Simulation summary

[SevenNet-l3i5 (machine-learned potential)] Ga₂LuAlO₆ [R3, no. 146], under uniaxial strain of -2% in the [0001] direction: volume = 10.3 Å³ per atom
[WC] HgZnSe₂ [P3m1, no. 156]: lowest optical phonon at the zone centre (negative if imaginary) = 29.64 cm⁻¹
[DFT (PBEsol)] Pd₃Ni₃GeSi₂ [Pm, no. 6], under uniaxial strain of +3% in the [100] direction: volume = 12.8 Å³ per atom
[DFT-LDA] Cr3MnSi4 [R3], +1.6% biaxial strain in the (0001) plane: lattice constant a = 6.477 Å, lattice constant c = 7.673 Å, density = 5.778 g/cm³, mean distance to the nearest neighbour = 2.280 Å, shortest distance from Cr to its first shell of neighbours = 2.301 Å, longest distance from Cr to its first shell of neighbours = 2.797 Å
[DFT (PBE)] layered perovskite distrontium ruthenate, (001)-plane biaxial strain: -1.6%: volume = 13.6 Å³ per atom; vs measured: unstrained Sr2RuO4 (I4/mmm): volume = 13.63 Å³/atom (295 K, diffraction)
[PBE+U] GdFe₆Ga₂Al₄ [Immm, no. 71]: volume = 14.2 Å³ per atom
[PBE0] STO [Amm2, no. 38]: calculated band gap = 4.09 eV; vs measured: SrTiO3 (perovskite, Pm-3m): band gap = 3.3 eV
[r2SCAN meta-GGA] Sc2In3Al2N7 [R3m]: volume = 11.1 Å³ per atom
[r2SCAN meta-GGA] 6H-silicon carbide: hole mass (harmonic mean over directions) = 0.600 m_e; vs measured: hole mass = 1 m_e (6H, p-type, Hall measurements)
[r2SCAN meta-GGA] ScAlN₂ [Cm, no. 8]: hole mass (harmonic mean over directions) = 2.837 m_e
[DFT (PBEsol)] RhPtCo3Al10 [Pm], +1.5% biaxial strain in the (001) plane: longest distance from Co to its first shell of neighbours = 2.694 Å, strain normal to the (001) plane = -0.973 %
[MACE-MPA-0 (machine-learned potential)] CaZn₅O₆ [P3m1, no. 156]: lowest optical phonon at the zone centre (negative if imaginary) = 29.54 cm⁻¹
[r2SCAN meta-GGA] Sn₅C₃Ge₂ [I4̄m2, no. 119], under 3 GPa pressure: density of states within about 0.2 eV of the Fermi level = 0.112 states/eV per atom
[DFT (PBE)] MgZnAsCl, 2D form, +1% in-plane biaxial strain (remark: doubtful): electron affinity = 3.96 eV
[DFT (PBEsol)] CdHgSSe [R3m, no. 160], under 1 GPa pressure (remark: without LO-TO splitting): highest zone-center phonon = 256 cm⁻¹
[PET-OMAD-S+D3(BJ) (machine-learned potential)] MgZn₂O₃ [Cmc2₁, no. 36], (010)-plane biaxial strain: +1%: energy relative to the unstrained cell = 1.292 meV/atom, mean in-plane stress, positive in tension = 1.788 GPa
[DFT (PBEsol)] YLaAl2O6 [R3]: calculated smallest direct gap = 4.161 eV
[DFT-LDA] Ge3S2Se4, sheet (remark: doubtful): work function = 5.73 eV
[SevenNet-l3i5 (machine-learned potential)] Pd₂NiSi₆ [Immm, no. 71]: formation energy = -0.29 eV per atom
[SevenNet-0 (machine-learned potential)] NaLaZr₂O₆ [I4̄2m, no. 121], (001)-plane biaxial strain: -1.5%: volume = 13.7 Å³ per atom
[DFT (PBE)] Ge₃SiO₈ [R3̄, no. 148], (0001)-plane biaxial strain: +2.4%: calculated smallest direct gap = 1.177 eV
[DFT (PBEsol)] GaBP₂ [R3m, no. 160]: hole mass (harmonic mean over directions) = 0.265 m_e
[PET-OMat-S+D3(BJ) (machine-learned potential)] zinc-blende indium(III) phosphide: volume = 25.6 Å³ per atom; vs measured: volume = 25.41 Å³/atom (diffraction)
[HSEsol] TiHfO4 [Pmma]: calculated smallest direct gap = 5.327 eV